Experimentally, CdTe (F-43m) has a highest zone-centre phonon of 141 cm⁻¹ (Raman scattering). At the HISS level, cinnabar-type cadmium telluride (space group P3_121) (remark: without LO-TO splitting) shows a top optical phonon of 166 cm-1.
Experiment gives unstrained MgSe (zinc blende, F-43m) a band gap of 4.05 eV (300 K). According to HSE06, rock-salt magnesium selenide (space group Fm-3m) (-1% uniaxial strain parallel to [111]) has a calculated smallest direct gap of 3.560 eV, an energy relative to the unstrained cell of 0.756 meV/atom and a uniaxial stress, positive in tension of -1.144 GPa.
At the Hartree-Fock level, Cs2NaMoF6 (space group Fm-3m) shows a calculated band gap of 13.9 eV.
At the PET-MAD-S 1.6 (machine-learned potential) level, Tl2Ga2S2TeSe (space group Pm) shows a bulk modulus of 21 GPa.
At the HSE06 level, NbMo5PtAg (space group Pmm2) shows a calculated band gap of 0.0 eV.
At the SevenNet-0 (machine-learned potential) level, Ta2WO8 (space group Cm) ((001) in-plane biaxial strain of +1.5%) (remark: doubtful) shows an energy relative to the unstrained cell of 10.55 meV/atom and a mean in-plane stress, positive in tension of 7.659 GPa.
At the r2SCAN level, Cs2Cd2SSe2 (space group C2/m) ((100) in-plane biaxial strain of -2%) shows a lowest optical phonon at the zone centre (negative if imaginary) of 31.87 cm⁻¹.
According to v2-sregTM, YSc2AlN4 (space group Cmmm) has a calculated smallest direct gap of 0.378 eV.